DFT results

formula	symmetry	system	method	remark	result	experiment
Ba3RhC3N3	P63/m	(0001) surface, 5.7 Å film	HSE06	doubtful: it includes the strain energy of another functional's geometry	specific surface energy 0.5 J m⁻²	-
Ti5In	P-62m	-	PBEsol	-	mean atomic volume 17 Å³/atom	-
InSiTe3	-	2D form	HSE06	-	ionization potential (IP) 5.7 eV	-
Y6GaTe5	C2/m, No. 12	(010) face, 12.8 Å film	PBEsol	-	specific surface energy 0.7 J m⁻²	-
Nb4InC2P	P-6m2	-	SevenNet-0 (machine-learned potential)	-	mean atomic volume 15 Å³/atom	-
Ti2MoAu	Fm-3m, No. 225	(110) face, 4.5 Å film	EAM (force field)	-	specific surface energy 1.3 J m⁻²	-
Sr2MnFeO6	P4/mmm, No. 123	neutral antisite Mn on the Fe sublattice, 40-atom cell, from the pure elements	OFR2	doubtful: it includes the strain energy of another functional's geometry	energy of formation -1.4 eV	-
CaTiSb2	R3m, No. 160	(11-20) face, 6.0 Å film	HSE06	-	calculated smallest direct gap 0.791 eV	-
EuI2	Pnma	-	r²SCAN	-	mean atomic volume 42 Å³/atom	volume = 41.82 Å³/atom (293 K, diffraction)
Cr3Si-type V3Pt	-	W atom occupying a vanadium lattice site, 1 in 24	r²SCAN	-	substitutional energy 0.7 eV	-
Ca2PbBr6	P-31m, No. 162	(10-10) face, 12.6 Å film	PBEsol+D3(BJ)	-	ionization potential (IP) 6.5 eV	-
CaAg2S2	P-3m1, No. 164	-	SevenNet-0 (machine-learned potential)	-	bulk modulus 57 GPa	-
MgCdZnSe3	P3m1	-	MVS	-	calculated widest band gap in the vicinity of the Fermi level 2.399 eV; calculated electronic gap between occupied and empty levels 2.399 eV	-
PtPdAgGa	P4mm	-	r²SCAN+SOC	-	average DOS within approximately ±0.4 eV of the Fermi level 0.253 states/eV per atom	-
D022 NbAl3	-	Ag atom occupying an Al lattice site (site 1 of 2), 1 in 27	PBEsol	-	substitutional energy 1.4 eV	-
HfZrS4	C2/m	sheet, 2 layers	r²SCAN+rVV10	-	ionization potential (IP) 6.7 eV	-
Sc3RhCu2	P-3m1	-	SevenNet-l3i5 (machine-learned potential)	-	formation enthalpy -0.5 eV per atom	-
LaLuCu2O6	R32, No. 155	-	SevenNet-0 (machine-learned potential)	-	mean atomic volume 11 Å³/atom	-
Mn2Pd6Ag	C2/m	(001) surface, 7.8 Å film	HSE06	not the ground state	magnetic moment per atom 1.1 μB/atom	-
Sr2CN2F2	P-3m1, No. 164	(11-20) face, 6.0 Å film	r²SCAN+D4	-	EA 0.8 eV	-
Ti3W2Zn	-	(110) thin film, about 9 Å thick, with Hf for the outermost Ti	HSE06	-	workfunction 4.5 eV	-
Y6Ga2SeS11	Cm	-	MACE-MPA-0 (machine-learned potential)	-	Voigt–Reuss–Hill shear modulus 28.87 GPa; polycrystalline Young's modulus (Hill) 74.97 GPa; highest Γ-point phonon frequency of the simulation cell 345.2 cm-1; mixing energy relative to Y3GaS6 and Y3GaSe6 in the Cmc21 structure -1.959 meV atom⁻¹; Poisson's ratio (Voigt–Reuss–Hill average) 0.298; isotropic aggregate VP 5.064 km s⁻¹	-
Mg4CuZn	I422, No. 97	-	HSE12s	-	calculated energy band gap 0.0 eV	-
YNi2B2C	I4/mmm, No. 139	neutral vacancy on the Y sublattice, 30-atom cell, from the pure elements	LDA	doubtful: it includes the strain energy of another functional's geometry	energy of formation 5.3 eV	-